Simulation summary

| Formula | Space group | System | expt. | Theory | Remark | Result |
|---|---|---|---|---|---|---|
| monoclinic GaAlO3 | Cm | substitutional Cd impurity at the Ga site (4-fold site), 1 in 6 | - | GGA-PBEsol | - | substitutional energy 4.85 eV |
| Hf3S4Se2 | C2/m | - | - | rev-vdW-DF2 | doubtful: it includes the strain energy of another functional's geometry | formation energy -1.67 eV per atom |
| orthorhombic HfNiSi2 | Pmn21 | (100) slab, 7.7 Å film | - | WC | - | work function Φ 4.02 eV |
| tetragonal SrHBr | P4/nmm | - | - | WC | - | me* 0.52 mₑ |
| wurtzite CdS | - | (10-10) slab, 10.7 Å film | CdS (P63mc): ionisation energy 7.26 eV (photoemission) | GGA-PBEsol | - | ionization potential (IP) 5.92 eV |
| trigonal ordered HgSe0.5Te0.5 | P3m1 | (11-20) slab, 8.9 Å film | - | HSE | - | calculated smallest direct gap 1.433 eV |
| monoclinic LiMg2Sn | Cm | (010) slab, 9.7 Å film | - | LDA | - | mean distance to the closest neighbouring atom 2.898 Å; height difference between the highest and lowest nuclei in the film 8.447 Å; shortest interatomic distance 2.851 Å |
| tetragonal Pt5InP | P4/mmm | substitutional Ge impurity at the P site, 1 in 4 | - | PET-MAD-S 1.6 (machine-learned potential) | - | substitutional energy 0.34 eV |
| trigonal Zr2Pt3S3Se7 | P3m1 | - | - | PBE+D3(BJ) | - | DOS within ~0.4 eV of EF 0.175 states/eV per atom |
| tetragonal Hf2TaNbC4 | P4/mmm | (110) slab, 11.4 Å film | - | LDA | doubtful: it includes the strain energy of another functional's geometry | surface formation energy 1.94 J/m^2 |
| Cu2Zn | Cmcm | (001) surface, 9.2 Å film | - | revPBE+D3(BJ) | - | work function Φ 4.41 eV |
| orthorhombic ordered Ge0.5Si0.5O2 | Cmmm | substitutional Ta impurity at the Ge site, 1 in 4 | - | TPSS | - | total spin moment ms of the cell 1 μB; maximum spin magnetic moment on a single atom 0.697 μB |
| cubic CsRbTeBr6 | F-43m | - | - | PET-OMAD-S (machine-learned potential) | - | polycrystalline transverse sound velocity 1.050 km/s; Debye temperature derived from elastic moduli 107.2 K |
| monoclinic NbMoS4 | Cm | two-dimensional (2D) nanosheet, 2 layers | - | r2SCAN+rVV10 | - | work function Φ 6.22 eV |
| orthorhombic Ca3In2As4 | Pnnm | neutral In-on-As antisite defect (6-fold site), 36-atom cell | - | optB88-vdW | doubtful | total spin moment ms of the cell 0.220 μB; maximum spin magnetic moment on a single atom 0.090 μB |
| monoclinic Cs4LiAgV2O8 | Cm | - | - | GGA-PBEsol | doubtful | me* 3.94 mₑ |